First-principles data

NaSbS$_{2}$ [R$\bar{3}$m] / r2SCAN+rVV10 / atomic volume 22.5 Å3/atom; vs expt.: NaSbS2 (P-1): volume 23.95 Å³/atom (diffraction)
L10 CoNi [P4/mmm] / r2SCAN / atomic volume 10.6 Å3/atom
RbCu$_{2}$TaSe$_{4}$ [Ama2] / r2SCAN+rVV10 / atomic volume 26.0 Å3/atom; vs expt.: volume 26.66 Å³/atom (diffraction)
BeSe [P63/mmc] / HSE06 / atomic volume 14.6 Å3/atom
Ba$_{2}$SbI [R$\bar{3}$m] / r2SCAN+rVV10 / atomic volume 45.2 Å3/atom
elpasolite Cs$_{2}$NaLuCl$_{6}$, no spin / r2SCAN+rVV10 / atomic volume 29.4 Å3/atom
Ca$_{2}$BiBr [R$\bar{3}$m] / r2SCAN+rVV10 / atomic volume 32.2 Å3/atom
YNiSb [F$\bar{4}$3m] / r2SCAN+rVV10 / atomic volume 20.9 Å3/atom; vs expt.: volume 20.96 Å³/atom (diffraction)
L10 CuAu / r2SCAN / atomic volume 14.5 Å3/atom; vs expt.: volume 14.39 Å³/atom (diffraction)